Computed values

[DFT-PBEsol] AuPdCa2 (Amm2, no. 38) (remark: without LO-TO splitting): ω_max(Γ) = 200 1/cm
[DFT-r2SCAN] IrW (P4/mmm, no. 123) (remark: without LO-TO splitting): ω_max(Γ) = 156 1/cm
[DFT-PBEsol] Cu3Pt (Pmmm, no. 47) (remark: without LO-TO splitting): ω_max(Γ) = 242 1/cm
[SevenNet-0 (machine-learned potential)] AlSc3Si2 (Immm, no. 71), shear strain of +3.38% between the [100] and [010] directions (remark: without LO-TO splitting): ω_max(Γ) = 333 1/cm
[DFT-r2SCAN] Zr3N4 (R-3m) (remark: without LO-TO splitting): ω_max(Γ) = 687 1/cm
[PET-MAD-S 1.6+D3(BJ) (machine-learned potential)] AlLiS2 (P-4m2, no. 115) (remark: without LO-TO splitting): ω_max(Γ) = 495 1/cm
[DFT-PBEsol] ordered Ba0.5Sr0.5La2MgO5 (I422, no. 97) (remark: without LO-TO splitting): ω_max(Γ) = 633 1/cm
[DFT-r2SCAN] CaPdBi (F-43m) (remark: without LO-TO splitting): ω_max(Γ) = 186 1/cm
[DFT-PBEsol] TiTa2N3 (P6_3/mmc, no. 194) (remark: without LO-TO splitting): ω_max(Γ) = 561 1/cm
[DFT-HSE06] Al2RuCu (Fm-3m) (remark: without LO-TO splitting): ω_max(Γ) = 324 1/cm
[DFT-r2SCAN] SnPtGe (F-43m) (remark: without LO-TO splitting): ω_max(Γ) = 158 1/cm
[DFT-PBEsol] CdSiN2 (I-42d, no. 122), 15 GPa (remark: without LO-TO splitting): ω_max(Γ) = 975 1/cm
[GFN1-xTB (tight binding)] PbSe2 (Pa-3, no. 205), (111) plane strained biaxially by -1.2% (remark: without LO-TO splitting): ω_max(Γ) = 295 1/cm
[DFT-PBEsol] InSbO2 (P63/mmc) (remark: without LO-TO splitting): ω_max(Γ) = 509 1/cm
[Stillinger-Weber (force field)] Cd4Zn2SeTe5 (P3m1, no. 156), (0001) in-plane biaxial strain of +3%, no out-of-plane cell relaxation (remark: without LO-TO splitting): ω_max(Γ) = 274 1/cm
[MACE-MPA-0 (machine-learned potential)] CuRhMoW (Pmmm, no. 47) (remark: without LO-TO splitting): ω_max(Γ) = 219 1/cm
[DFT-PBEsol] ordered Al0.75Ga0.25P0.5As0.5 (Pmm2, no. 25) (remark: without LO-TO splitting): ω_max(Γ) = 436 1/cm
[DFT-PBEsol] AlLiI4 (I-4, no. 82), (100) in-plane biaxial strain of -1.5%, no out-of-plane cell relaxation (remark: without LO-TO splitting): ω_max(Γ) = 337 1/cm
[DFT-r2SCAN] C15 ZrCr2 (Fd-3m, no. 227) (remark: without LO-TO splitting): ω_max(Γ) = 329 1/cm
[r2SCAN+rVV10] HfSn2SiO6 (R3, no. 146) (remark: without LO-TO splitting): ω_max(Γ) = 717 1/cm
[MACE-MPA-0 (machine-learned potential)] Ga2Ba3O6 (I4/mmm, no. 139) (remark: without LO-TO splitting): ω_max(Γ) = 556 1/cm
[DFT-PBEsol] rhombohedral NbKO3, (0001) plane strained biaxially by +2% (remark: without LO-TO splitting): ω_max(Γ) = 558 1/cm [measured: unstrained NbKO3 (R3m): highest zone-centre phonon = 600 cm⁻¹ (A1(TO) frequency)]
[DFT-PBEsol] ScLiTe2 (P-3m1, no. 164) (remark: without LO-TO splitting): ω_max(Γ) = 317 1/cm
[DFT-r2SCAN] SnGaCu2Sr (Imm2, no. 44) (remark: without LO-TO splitting): ω_max(Γ) = 203 1/cm
[DFT-PBEsol] Pb2AgBr5 (C2/c, no. 15), 0.5 GPa (remark: without LO-TO splitting): ω_max(Γ) = 140 1/cm
[DFT-HSE06] Y4Ga2N (I4/mmm) (remark: without LO-TO splitting): ω_max(Γ) = 440 1/cm
[PET-MAD-S 1.6 (machine-learned potential)] ordered In0.25Ga0.5Al0.25Sb (I-4, no. 82) (remark: without LO-TO splitting): ω_max(Γ) = 299 1/cm
[PET-MAD-S 1.6 (machine-learned potential)] Hf2GaBi3 (P-4m2), -4.5% biaxial strain in the (001) plane, other dimensions held (remark: without LO-TO splitting): ω_max(Γ) = 211 1/cm
[DFT-PBEsol] Rb5K3S4 (Pm) (remark: without LO-TO splitting): ω_max(Γ) = 195 1/cm
[DFT-r2SCAN] ordered Cd0.5Mg0.5S0.5Se0.5 (Pmm2, no. 25) (remark: without LO-TO splitting): ω_max(Γ) = 331 1/cm
[DFT-r2SCAN] CdHfN2 (I-42d) (remark: without LO-TO splitting): ω_max(Γ) = 771 1/cm
[DFT-HSE06] Ni3SnN (Pm-3m), +1.5% biaxial strain in the (111) plane (remark: without LO-TO splitting): ω_max(Γ) = 537 1/cm